| Crystal | Space group | lab value | Functional | Remark | Heat of formation [eV atom⁻¹] |
|---|---|---|---|---|---|
| cubic InB₃N₄ | #215 | - | RPA@r2SCAN | - | -0.24 |
| tetragonal HfTiMnRh | #99 | - | LDA | - | -0.61 |
| orthorhombic ordered Sr₀.₅Ca₀.₅Au | #38 | - | HSE06 | doubtful: it includes the strain energy of another functional's geometry | -0.72 |
| NaCl-type SrO | - | formation enthalpy = -592 kJ/mol (298 K) | PBEsol | - | -2.81 |
| uzonite (As₄S₅) | - | - | r2SCAN+D3(BJ) | - | -0.22 |
| orthorhombic GaAlB₂N₄ | #38 | - | PBEsol+D3 | doubtful: it includes the strain energy of another functional's geometry | -0.87 |
| trigonal ordered Mg₀.₂₅Hg₀.₇₅Te | #156 | - | TM | - | -0.25 |
| Sn4S2TeSe | Pm | - | SCAN+rVV10 | - | -0.39 |
| trigonal TeBiBr | #156 | formation enthalpy = -127.2 kJ/mol (298 K, from decomposition vapour pressure data) | rev-vdW-DF2 | - | -0.60 |
| orthorhombic Na₂H₂I₃Br | #42 | - | PET-OMat-S (machine-learned potential) | - | -0.76 |
| tetragonal Au₂CuSbSe₄ | #121 | - | PBEsol | - | 0.00 |
| monoclinic Rb₂Ra₂O₃ | #12 | - | HSE06 | - | -1.68 |
| cubic K₂TiRuC₆ | #225 | - | r2SCAN | - | 1.52 |
| rhombohedral Be₃Zn₂Te₅ | #160 | - | r2SCAN+rVV10 | - | -0.46 |
| cubic FeSi₂ | #225 | FeSi2 (Cmce): formation enthalpy = -18.6 kcal/mol (298 K) | RPA@PBEsol | doubtful: it includes the strain energy of another functional's geometry | -0.10 |
| ilmenite-type MnNiO₃ | #148 | - | LDA | doubtful: it includes the strain energy of another functional's geometry | -1.62 |
| monoclinic Ba₂Ca₂SiGeS₈ | #6 | - | rev-vdW-DF2 | - | -1.65 |
| TaWS3Se | P3m1 | - | HSE06+D3(BJ) | - | -1.02 |
| orthorhombic ordered K₀.₇₅Rb₀.₂₅Cl | #65 | - | r2SCAN | - | -2.23 |
| trigonal CsLiTeCl₆ | #149 | - | PBEsol+D3 | - | -1.45 |
| tetragonal ZrIr₂Pd | #123 | - | LDA | doubtful: it includes the strain energy of another functional's geometry | -0.69 |
| trigonal CoNiCuAl₂ | #156 | - | AM05 | - | -0.26 |
| tetragonal Ag₂Pt₅Cu | #139 | - | PBEsol | - | 0.01 |
| rhombohedral CrPb₃SeTe₃ | #160 | - | r2SCAN | - | -0.46 |
| PbGe3Se2Te2 | Cm | - | SG4 | - | -0.22 |
| tetragonal BaSr₂Cd | #139 | - | HSE06 | - | -0.17 |
| orthorhombic ordered Sn₀.₁₂₅Ge₀.₆₂₅Si₀.₂₅ | #35 | - | HSE06 | - | 0.06 |
| orthorhombic BaNi₂Si | #59 | - | optB88-vdW | - | -0.49 |
| Ga5P2As3 | I-4m2 | - | r2SCAN | - | -0.48 |
| monoclinic Mo₂InGaO₆ | #6 | - | r2SCAN | - | -1.66 |
| monoclinic YAlPAs | #9 | - | r2SCAN | - | -1.04 |
| tetragonal Ti₆Ni₄InGa | #139 | - | HSE06 | - | -0.30 |